How well do first-principles methods describe LaNi5P3 (Cmcm)?

Volume
- calculated, DFT (r2SCAN): 13.37 Å³/atom
- calculated, DFT-PBE: 13.67 Å³/atom
- calculated, r2SCAN+rVV10: 13.25 Å³/atom
- measured: 13.62 Å³/atom (diffraction)